SrBi₂O₆ (P3̄1m)
functional: B3LYP
calculated energy gap: 2.88 eV
measured: band gap 1.93 eV (PbSb2O6 type)

Sc₃CrO₆ (R3̄)
functional: revPBE+D3
highest zone-center phonon frequency with LO-TO splitting: 716 cm⁻¹

Ni (Fm3̄m)
functional: vdW-DF2
Ni spin moment: 0.66 μ_B
measured: ordered moment 0.62 μB (for Ni, neutron scattering)

Heusler Co₂TiAl
functional: r2SCAN
remark: in its own antiferromagnetic order
magnetization M: 0.00 μ_B/atom
measured: saturation moment per atom 0.175 μB (L2_1)

KNb₃O₈ (Cmcm)
functional: PBE
a: 3.815 Å
lattice parameter b: 21.685 Å
c-axis length: 9.076 Å
measured: a = 3.799, b = 21.16, c = 8.903 Å (diffraction, on the paper's own axes)

2-MnP₄
functional: rev-vdW-DF2
magnetization M: 0.00 μ_B/atom

C15 YAl₂
functional: r2SCAN+rVV10
formation energy per atom: -0.59 eV/atom
measured: formation enthalpy -151 kJ/mol, or -0.523 eV/atom (298 K)

BaNd₂ZnO₅ (I4/mcm)
functional: HSE06
formation energy per atom: -2.85 eV/atom

HfPtSn (F4̄3m)
functional: MS2
a: 6.299 Å
measured: a = 6.31 Å (diffraction)

Mo2N (I41/amd)
functional: optB86b-vdW
volume: 11.9 Å3/atom
measured: volume 11.76 Å³/atom (diffraction)

NaV₂O₄ (C2/c)
functional: HSE06
formation energy per atom: -2.49 eV/atom

NaCrSi₂O₆ (C2/c)
functional: HSE06
formation energy per atom: -2.67 eV/atom